B2 CoAl (Pm-3m)
functional: GGA-PBEsol
lattice constant a: 2.822 Å
density: 6.345 g/cm³
mean distance to the nearest neighbour: 2.444 Å
observed: a = 2.87 Å (β, cP2), density = 6.14 g/cm³ (B2, from lattice parameters)

Au3In4Sn2 (P-3m1)
functional: GGA-PBEsol
volume: 24 Å³/atom

As2Se3 (C2/m), +4.5% biaxial strain in the (100) plane
functional: PBE+D3(BJ)
lattice constant a: 12.98 Å
lattice constant b: 3.917 Å
lattice constant c: 9.697 Å
density: 5.270 g/cm³
mean distance to the nearest neighbour: 2.544 Å
shortest distance from Se to its first shell of neighbours: 2.447 Å
observed: As2Se3 (C2/m): a = 13.37, b = 3.73, c = 9.31 Å (powder, diffraction, on the paper's own axes); unstrained As2Se3 (amorphous): density = 4.55 g/cm³

CdEuP2Zn (P3m1), (11-20) biaxial strain, ε∥ = +3%, ε⊥ = 0
functional: GGA-PBEsol
net moment: 1.4 μB/atom

NaLaScNbO6 (C2/m)
functional: GGA-PBEsol
remark: doubtful
hole mass (harmonic mean over directions): 1.082 m_e

Mo3S8W (P-6m2), uniaxially strained by +1.5% along [11-20]
functional: GFN1-xTB (tight binding)
calculated band gap: 0.9 eV

N3NbTi2 (C2/m)
functional: rev-vdW-DF2
remark: doubtful: it includes the strain energy of another functional's geometry
energy relative to the C2/m order with 50% unlike pairs: -6.059 meV/atom

Ge2Si2TiW (C2)
functional: revPBE
calculated band gap: 0.0 eV

IrO2 (P42/mnm), +1.5% biaxial strain in the (001) plane, other dimensions held
functional: GGA-PBEsol
remark: without LO-TO splitting
top optical phonon: 714 cm-1
observed: unstrained IrO2 (rutile, P42/mnm): highest zone-centre phonon = 752 cm⁻¹ (A1g, highest of Raman-active modes only, Raman scattering)

O6PbSn2Sr (Pmm2)
functional: GGA-PBEsol
calculated band gap: 1.3 eV

InN6Sc5 (P2/m), biaxial ε∥ = +1.6%, (001) plane
functional: GGA-PBE
calculated smallest direct gap: 0.502 eV

HfMo2N6Zr3 (P-3m1)
functional: GGA-PBE
volume: 12 Å³/atom